Task: estimate the SevenNet-l3i5 (machine-learned potential) result for WMoRu3Co3 (Pm).
Answer: G_VRH 64.58 GPa and isotropic Young's modulus in the Voigt–Reuss–Hill (VRH) scheme 179.6 GPa

Task: estimate the PET-OMAD-S (machine-learned potential) result for BaCu2PBr (#107) (biaxially strained by +2% in the (001) plane).
Answer: V/N 23.2 Å3/atom

Task: estimate the LDA result for SrCuOS (#6) (ε_[100] = -3%, uniaxial).
Answer: density of electronic states g(E) within roughly 0.2 eV on either side of the Fermi level 0.352 states/eV per atom, strain energy per atom 1.982 meV/atom and longitudinal stress in uniaxial tension (+) or compression (−) -1.184 GPa

Task: estimate the PBEsol result for YScInN3 (#156) (biaxially strained by +0.8% in the (10-10) plane).
Answer: strain energy per atom 1.737 meV/atom and average of the two in-plane principal stresses (tension taken as positive) 2.895 GPa

Q: What does PBEsol give for cadmium metaarsenate (#162) (biaxially strained by -1.5% in the (0001) plane)?
A: The strain perpendicular to the (0001) plane is 1.408 %.

Task: estimate the PET-OMAD-S (machine-learned potential) result for SiGe (#156).
Answer: V/N 21.2 Å3/atom

Task: estimate the PBE result for Al4PAs3 (Pmm2) (+1.5% biaxial strain in the (001) plane) (remark: doubtful).
Answer: me* 0.33 m0

Q: What does MACE-MPA-0 (machine-learned potential) give for Ta2Nb4C3 (#12) (C2/m ordering, 50% unlike pairs) (remark: without LO-TO splitting)?
A: The highest phonon wavenumber at q = 0 (without LO–TO splitting) is 606 cm^-1.

Q: What does PET-OMAD-S+D3(BJ) (machine-learned potential) give for Si2GeO6 (C222) (at 10 GPa)?
A: The V/N is 13.3 Å3/atom.

Q: What does PW91 give for yttrium niobate (#65)?
A: The hole effective mass (harmonic mean over directions) is 2.259 m0.

Q: What does PET-MAD-S 1.6+D3(BJ) (machine-learned potential) give for WMo3S4Se4 (#156)?
A: The V/N is 19.2 Å3/atom.

Task: estimate the CHGNet 0.3.0 (machine-learned potential) result for CdMgSSe (#156) (ε = +1.5% along [1-100], all other strain components zero).
Answer: strain energy per atom 0.936 meV/atom and longitudinal stress in uniaxial tension (+) or compression (−) 0.774 GPa

Q: What does PBE give for YInSi2O7 (#5) (ε_[001] = -1%, uniaxial)?
A: The V/N is 12.8 Å3/atom.

Task: estimate the PBE result for V4NbN5 (R-3m).
Answer: density of electronic states g(E) within roughly 0.2 eV on either side of the Fermi level 0.756 states/eV per atom

Q: What does HSEsol give for MoSSe (#187) (ε_[11-20] = -0.5%, uniaxial)?
A: The calculated bandgap is 1.21 eV.
Experiment gives MoSSe (Janus 1H monolayer, P3m1) an optical gap of 1.75 eV (monolayer, 77 K, photoluminescence).

Task: estimate the r²SCAN result for NaNbN2 (#166).
Answer: me* 0.63 m0